1. CoSi in Pnma: PET-OMat-S (machine-learned potential) average volume per atom 11.7 Å³/atom
2. Ge1 O8 Sn3 in Cmmm, #65: GGA-PBE computed band gap 0.99 eV
3. Mg1 O4 Sn1 Zn1 in Imma, #74: rigid-ion Morse (force field) average volume per atom 11.4 Å³/atom
4. LaFe3Sn2 in P6/mmm: PBE+rVV10L magnetic moment 1.02 μB/atom
5. bismuth selenobromide (BiSeBr) in Pnma, #62, in the unit cell of BiSeI: r²SCAN computed band gap 1.80 eV [experiment: unstrained BiSeBr (Pnma): optical gap 1.54 eV (light polarised E perpendicular to c)]
6. tetrataenite (NiFe), at 15 gigapascals: GGA-PBE Fermi-level density of states 0.573 states/eV per atom, mean carrier speed at the Fermi energy 4.858 10⁵ m/s, near-E_F spin polarization -14.45 %, max. atomic spin moment m_s 2.414 μB [experiment: Fe0.5Ni0.5 (alloy, Fm-3m) at ambient pressure: ordered moment 2.54 μB (single crystal, for Fe, 300 K, disordered, neutron scattering)]
7. Ba1 H2 S2 Ti1 in Pmm2, #25, in the unit cell of BaTiSe2H2: GGA-PBEsol reciprocal of the direction-averaged inverse hole effective mass 0.458 m_0
8. Hf1 O6 Pb2 Zr1 in R3m, #160, +0.8% axial strain in the [0001] direction: WC effective mass of electrons 0.35 m_0
9. marcasite iron disulfide in Pnnm, #58, -0.8% axial strain in the [001] direction: GGA-PBE (remark: without LO-TO splitting) maximum zone-center phonon frequency (no LO-TO splitting) 464 cm⁻¹ [experiment: unstrained FeS2 (Pnnm): highest zone-centre phonon 455 cm⁻¹ (Raman scattering)]
10. Ge1 Nb1 Ni1 in Pnma, #62: GGA-PBE formation enthalpy -0.50 eV per atom
11. As3 Ga2 In2 P1 in R3m, #160: r²SCAN (remark: doubtful: it includes the strain energy of another functional's geometry) formation enthalpy -0.40 eV per atom
12. C2 Si1 Ti1 in P3m1, #156: MACE-MPA-0 (machine-learned potential) formation enthalpy -0.12 eV per atom
13. Sb4SSe2Te3 in Cm, -2% biaxial strain in the (001) plane: PBE+D3(BJ) maximum first-shell Se–neighbour separation r_max 2.979 Å, out-of-plane strain ε_⊥ for the (001) orientation 1.677 %
14. Fe10 Mo2 Y1 in Immm, #71: GGA-PBE formation enthalpy -0.01 eV per atom
15. copper pyroarsenate (Cu2As2O7) in C2, #5: GGA-PBE (remark: not the ground state) formation enthalpy -0.90 eV per atom
16. Ge1 Pb1 Sn2 in Pmm2, #25: GGA-PBEsol DOS within ~0.2 eV of E_F 0.146 states/eV per atom
17. BeTe in Fm-3m: HSE03 computed band gap 0.00 eV [experiment: BeTe (zincblende, F-43m): band gap 2.7 eV]
18. Ge1 O7 Sn1 Y2 in Cm, #8, (010)-plane biaxial strain: -1.5%: optB88-vdW computed band gap 3.33 eV
19. Al1 In1 P2 in P3m1, #156: GW (G0W0@PBE) computed direct gap E_g,dir 2.360 eV [experiment: Al0.5In0.5P (alloy, F-43m): smallest direct gap 2.69 eV (film, 5 K)]
20. Ag1 Ba2 Sb1 in Fm-3m, #225: PBE+D3(BJ) (remark: without LO-TO splitting) maximum zone-center phonon frequency (no LO-TO splitting) 96 cm⁻¹
21. Ge1 Ni2 Si1 in Pmn21, #31, -1% axial strain in the [100] direction: PET-OMAD-S (machine-learned potential) strain energy 0.187 meV atom⁻¹, applied uniaxial stress (σ > 0 for tension) -0.471 GPa
22. Ge3 Si1 in P3m1, #156, (0001)-plane biaxial strain: +1.5%: Tersoff (force field) (remark: without LO-TO splitting) maximum zone-center phonon frequency (no LO-TO splitting) 422 cm⁻¹
23. Ga1 Mn1 in Pm-3m, #221, in the unit cell of MnNi: GGA-PBE max. atomic spin moment m_s 2.324 μB
24. C4 Ge1 Si5 in R3m, #160: LAK (remark: doubtful: it includes the strain energy of another functional's geometry) formation enthalpy 0.06 eV per atom